Computed values

orthorhombic AuMgRbTe₂ (Cmme) was studied in DFT-HSE06, where its calculated smallest direct gap equals 3.059 eV.
Within M06, tetragonal ordered Ba₀.₅Sr₀.₅Te (P4/mmm) ([001] axis strained uniaxially by -2%) is found to have a calculated smallest direct gap of 2.989 eV.
rhombohedral elemental fluorine (F) (R3̄m) (pressure: 6 GPa) was studied in TASK, where its calculated smallest direct gap equals 3.209 eV.
2H-tungsten(IV) selenide (+3% strain along [112̄0], no Poisson relaxation) was studied in HSEsol, where its calculated smallest direct gap equals 1.718 eV. In experiments on unstrained WSe2 (P63/mmc), the smallest direct gap is 1.69 eV (0 K, reflectance of the A exciton).
orthorhombic bismuth orthoniobate (BiNbO₄) (Cmc2₁) was studied in r²SCAN+D3(BJ), where its calculated smallest direct gap equals 3.149 eV. Measurements on BiNbO4 (P-1) find an optical gap of 3.36 eV (at an unstated temperature, by diffuse reflectance, on a polycrystal).
Within TASK, triclinic F₂H₃ (P1) (pressure: 6 GPa) is found to have a calculated smallest direct gap of 12.32 eV.
RbKAuAs (Ama2) (at 6 GPa) was studied in r²SCAN+D4, where its calculated smallest direct gap equals 1.133 eV.
monoclinic Al₂GaInP₄ (Cm) (biaxially strained by -3% in the (001) plane) was studied in DFT-PBEsol, where its calculated smallest direct gap equals 1.468 eV.
orthorhombic CdSe₂Te₆Zn₇ (Pmm2) (biaxially strained by +1.6% in the (010) plane) was studied in DFT (LDA), where its calculated smallest direct gap equals 0.568 eV.
cubic AlCs₂H₆Na (Fm3̄m) was studied in DFT-HSE06, where its calculated smallest direct gap equals 3.592 eV.
Within PBEsol+D3(BJ), monoclinic Cd₃PbS₂Se₂ (C2) (+3% [001]/[010] shear strain) is found to have a calculated smallest direct gap of 1.834 eV.
InAlN2 (Pmc21) was studied in DFT-HSE06, where its calculated smallest direct gap equals 2.515 eV. In the lab, Al0.5In0.5N (alloy, wurtzite, P63mc) shows an optical gap of 2.56 eV (film, sputtered on sapphire, degenerate n-type 10^20-10^21 cm-3, Burstein-Moss shifted).
orthorhombic BiLi₂Rb₄Sb (Amm2) ([001] axis strained uniaxially by -1.5%) was studied in DFT-HSE06, where its calculated smallest direct gap equals 1.210 eV, its energy relative to the unstrained cell equals 0.461 meV/atom and its uniaxial stress, positive in tension equals -0.242 GPa.
rutile TiO2 (P42/mnm) was studied in DFT-HSE06, where its calculated smallest direct gap equals 3.440 eV. Experimentally, TiO2 (P42/mnm) has a smallest direct gap of 3.2 eV (rutile).
Within DD-r²SCANH, 10H-SiC (P3m1) is found to have a calculated smallest direct gap of 4.484 eV. Experimentally, SiC (3C, F-43m) has a smallest direct gap of 6.0 eV (298 K).
Within DFT (LDA), monoclinic C₃Cd₂N₆Zn (C2/m) is found to have a calculated smallest direct gap of 2.306 eV.
Within HSE06+D3(BJ), monoclinic ordered GeS₀.₅Se₁.₅ (Cm) (biaxially strained by -3.6% in the (001) plane) is found to have a calculated smallest direct gap of 1.971 eV, an energy relative to the unstrained cell of 16.19 meV/atom and a mean in-plane stress, positive in tension of -2.871 GPa.
Within DFT-HSE06, SiTe2 (Fdd2) is found to have a calculated smallest direct gap of 1.989 eV.
GaAlSeS (P3m1) (-3% biaxial strain in the (0001) plane) was studied in DD-r²SCANH, where its calculated smallest direct gap equals 3.600 eV.
Within evGW0@r²SCAN, BSi2As (I-42d) is found to have a calculated smallest direct gap of 0.655 eV.
Within DFT-r2SCAN, rhombohedral ordered Si₁.₅Sn₀.₅O₃ (R3̄m) is found to have a calculated smallest direct gap of 1.516 eV.
triclinic ordered Al₀.₇₅Ga₀.₂₅O (P1) ([001] axis strained uniaxially by -2.4%) was studied in GW (G₀W₀@HSE06), where its calculated smallest direct gap equals 4.897 eV.
tetragonal ordered Ba₀.₂₅Ca₀.₇₅Te (P4/mmm) (pressure: 2 GPa) was studied in r²SCAN+SOC, where its calculated smallest direct gap equals 1.465 eV.
monoclinic Ag₂Ga₂SSeTe₂ (C2) (biaxially strained by +0.5% in the (001) plane) was studied in DFT-PBEsol, where its calculated smallest direct gap equals 0.446 eV.